According to GGA-PBE, Hf3Ga9Ge2 (P4/mmm) has a compression modulus of 86 GPa.
According to r²SCAN+rVV10, RbHgScF6 (Pmmm) (spin-paired calculation) has a compression modulus of 70 GPa.
According to r²SCAN+rVV10, Hg3ReO6 (P-1) has a compression modulus of 34 GPa.
According to r²SCAN, LuNi2B2C (I4/mmm) has a compression modulus of 204 GPa.
According to r²SCAN+rVV10, NaTiF5 (P21/c) has a compression modulus of 30 GPa.
According to GGA-PBE, V2SnC MAX phase has a compression modulus of 137 GPa.
According to r²SCAN, MgMnSe2 (P-4m2) has a compression modulus of 51 GPa.
According to r²SCAN, ZrNi2Zn (Fm-3m) has a compression modulus of 160 GPa.
According to r²SCAN, orthorhombic LaFeO3 (Pnma) has a compression modulus of 175 GPa. When LaFeO3 (Pnma) is measured, the bulk modulus is 175 GPa (powder, 110 K, high-pressure neutron diffraction to 6.4 GPa).
According to r²SCAN, CsLuTa2O7 (R3) has a compression modulus of 24 GPa.
At the r²SCAN+rVV10 level, KMgP (P4/nmm) shows a compression modulus of 35 GPa.
According to r²SCAN, Li2MoO4 (I-42d) has a compression modulus of 51 GPa.
At the r²SCAN+rVV10 level, Tl4HgSeS2 (C2/m) shows a compression modulus of 20 GPa.
At the r²SCAN level, Li2CdGe (F-43m) shows a compression modulus of 49 GPa.
At the r²SCAN level, TiVN2 (R-3m) shows a compression modulus of 271 GPa.
According to r²SCAN+rVV10, Rb5Nb4VO15 (P1) has a compression modulus of 62 GPa.
According to r²SCAN, Hf2AsTe (R3m) has a compression modulus of 111 GPa.
At the r²SCAN+rVV10 level, TlLuZr3S8 (Cm) shows a compression modulus of 47 GPa.
At the r²SCAN+rVV10 level, wurtzite CdS shows a compression modulus of 63 GPa. Experimentally, it has a bulk modulus of 64.3 GPa.
At the GGA-PBE level, Ni2Ga3 (P-3m1) shows a compression modulus of 123 GPa.
At the r²SCAN level, CoB (Pnma) shows a compression modulus of 326 GPa.
According to GGA-PBE, A15 V3Rh has a compression modulus of 217 GPa.
At the GGA-PBE level, ZrCoSi3 (Cmmm) shows a compression modulus of 153 GPa.
According to r²SCAN, ScVO4 (P2/c) has a compression modulus of 158 GPa. Experimentally, ScVO4 (zircon, I41/amd) has a bulk modulus of 178 GPa (300 K, high-pressure powder XRD).